Calculated properties

| Formula | Symmetry | Case | Method | Result | experiment |
|---|---|---|---|---|---|
| orthorhombic LaFeO3 | - | - | HSE | calculated smallest direct gap 3.64 eV; ρ_calc 6.65 g/cm3; ΔE vs. competing phases -57 meV atom⁻¹ | density = 6.631 g/cm³ (perovskite, from unit-cell volume) |
| Na2Be2Ni7ScAl12O36 | Pm, no. 6 | - | r²SCAN | calculated smallest direct gap 0.99 eV | - |
| In5Al7O18 | P222_1, no. 17 | - | HSE | calculated smallest direct gap 4.46 eV; ρ_calc 5.56 g/cm3; ΔE vs. competing phases 46 meV atom⁻¹ | - |
| Ba4Lu2O4(O2)3 | P2/c, no. 13 | - | r²SCAN | calculated smallest direct gap 2.26 eV | - |
| LiBaInP2 | P2_1/c, no. 14 | - | HSEsol | calculated smallest direct gap 1.80 eV; calculated band gap in the presence of spin-orbit coupling 1.60 eV; ρ_calc 4.39 g/cm3; ΔE vs. competing phases -39 meV atom⁻¹ | - |
| LuMgHf2O5N | P2_1, no. 4 | - | r2SCANh | calculated smallest direct gap 5.19 eV; calculated band gap in the presence of spin-orbit coupling 5.13 eV; ρ_calc 9.30 g/cm3; ΔE vs. competing phases 120 meV atom⁻¹ | - |
| Ti3V10O16 | P1, no. 1 | - | r2SCAN+U | calculated smallest direct gap 0.65 eV | - |
| ordered Cs0.5Rb0.5Cu2F6 | Pmn2_1, no. 31 | - | HSE | calculated smallest direct gap 0.91 eV | - |
| Cu3NbO4 | P-1, no. 2 | - | r²SCAN | calculated smallest direct gap 0.90 eV | - |
| BaLaNbO5 | P2_12_12_1, no. 19 | - | r²SCAN | calculated smallest direct gap 3.82 eV | - |
| BaCaSb2Te5 | Cmcm, no. 63 | NSP calculation | r²SCAN | calculated smallest direct gap 0.77 eV | - |
| HgZn2O3 | C2/c, no. 15 | - | r2SCAN+rVV10 | calculated smallest direct gap 1.14 eV | - |
| Mg4(BN2)(CN2)2F | P21/m | - | HSE | calculated smallest direct gap 3.89 eV | - |
| AgCuFe2Se4 | I-4, no. 82 | - | HSEsol | calculated smallest direct gap 1.43 eV; calculated band gap in the presence of spin-orbit coupling 1.34 eV; ρ_calc 5.59 g/cm3; ΔE vs. competing phases 24 meV atom⁻¹ | - |
| Mg5Te4S | I-4 | - | HSE | calculated smallest direct gap 3.30 eV; calculated band gap in the presence of spin-orbit coupling 3.05 eV | - |
| MgNiMnO4 | C2/c, no. 15 | - | r2SCAN+U | calculated smallest direct gap 2.61 eV | - |
| MgTe | P4_2/mmc, no. 131 | - | HSE | calculated smallest direct gap 0.90 eV; calculated band gap in the presence of spin-orbit coupling 0.73 eV | MgTe (F-43m): band gap = 3.5 eV (quoted in the Experimental column of Table 1); MgTe (phase not stated): band gap = 3.5 eV (approximate) |
| YMnO2(BO3) | P3, no. 143 | - | r2SCAN+U | calculated smallest direct gap 1.08 eV | - |
| CrMoF7 | C2, no. 5 | - | HSE06+D3 | calculated smallest direct gap 2.72 eV; ρ_calc 4.01 g/cm3 | - |
| SrPtAs2O5 | P21/c | - | r²SCAN | calculated smallest direct gap 2.86 eV | - |
| BaAl2Sb2O7 | R32, no. 155 | - | HSE | calculated smallest direct gap 4.74 eV | - |
| LiFe3Pt2O9 | P6_3/mcm, no. 193 | - | r2SCAN+U | calculated smallest direct gap 1.58 eV | - |
| K6MnGa3O8(OH)4F2 | P1, no. 1 | - | HSE | calculated smallest direct gap 2.02 eV; calculated band gap in the presence of spin-orbit coupling 1.93 eV | - |
| NiSc2O5 | P-1, no. 2 | - | HSE | calculated smallest direct gap 2.02 eV; ρ_calc 4.20 g/cm3 | - |